Calculated properties

formula; space group; case; lab value; functional; remark; result
IrPtCuAl; Pmmm; -; -; optB88-vdW; -; cell volume per atom 13.9 Å³/atom
InGe2NbO8; I-4m2; -; -; PBEsol; -; ε(0) 17.5
Y2FeZnC; P4/mmm; -; -; PBEsol+SOC; -; DOS within ~0.4 eV of EF 0.487 states/eV per atom
orthorhombic silicon disulfide; -; uniaxial strain ε = -0.5% along [100]; "SiS2 (Ibam): a = 5.564 Å (structure determination, on the paper's own axes); unstrained SiS2 (orthorhombic, Ibam): density = 2.04 g/cm³"; HSE06+D3; -; "a-axis lattice constant 5.538 Å; b lattice parameter 10.20 Å; c lattice constant 5.534 Å; crystallographic density Dx 1.959 g/cm^3; avg. NN distance rNN 2.125 Å; minimum first-shell coordination distance d_min of S 2.125 Å"
RbNaMg2P2; P4mm; -; -; PBEsol; without LO-TO splitting; top zone-centre optical mode 346 cm-1
Ta4AlSi; I422; -; -; MS2; -; DOS within ~0.4 eV of EF 0.603 states/eV per atom
Zn3Ru; P6_3/mmc; -; -; PBEsol+DMFT; -; "highest long-lived on-site d-electron moment in the paramagnetic (PM) phase 0.082 μB; largest unscreened (instantaneous) d-shell local moment 1.303 μB; quasi-particle mass in units of the bare band mass 1.134"
LaRu2Ge2; I4/mmm; on the lattice of LaCo2Ge2; -; PET-OMAD-S (machine-learned potential); -; lowest optical phonon frequency at Γ (imaginary shown as negative) 118.5 cm-1
FrPdH2; Cmcm; -; -; r2SCAN-L; -; DOS within ~0.4 eV of EF 0.122 states/eV per atom
C54 titanium digermanide; Fddd; -; band gap = 0 eV (metallic, no gap); r2SCAN; -; calculated band gap 0.00 eV
MnPdNi4; F-43m; -; -; PBEsol+DMFT; -; calculated band gap 0.00 eV
Pt2BrCl5I2; Cm; -; -; PET-OMAD-S+D3(BJ) (machine-learned potential); -; E_form -0.56 eV per atom
In3P2As; Imm2; -; -; PBEsol; -; "G_VRH 30.33 GPa; Young's modulus (Voigt–Reuss–Hill average) 78.36 GPa; ν_VRH 0.292; Vickers hardness HV from an empirical formula 4.579 GPa; polycrystalline longitudinal elastic wave velocity vl 4.514 km s⁻¹"
SrPdCl6; R-3; -; -; PBEsol; -; "C33 44.94 GPa; C44 13.17 GPa; ν_VRH 0.345; polycrystalline longitudinal elastic wave velocity vl 3.349 km s⁻¹; S-wave velocity of the polycrystalline material 1.628 km s⁻¹; Debye temperature ΘD from the average sound velocity 186.4 K"
CsNbCl6 (cesium hexachloroniobate(V)); R-3; 2 GPa; -; r2SCAN; -; lowest optical phonon frequency at Γ (imaginary shown as negative) 61.51 cm-1
RbMg4P2As; P4/mmm; -; -; PBEsol; -; "hole effective mass (harmonic mean over directions) 0.870 m₀; G_VRH 14.34 GPa; Young's modulus (Voigt–Reuss–Hill average) 36.93 GPa; C11 85.61 GPa; C12 13.46 GPa"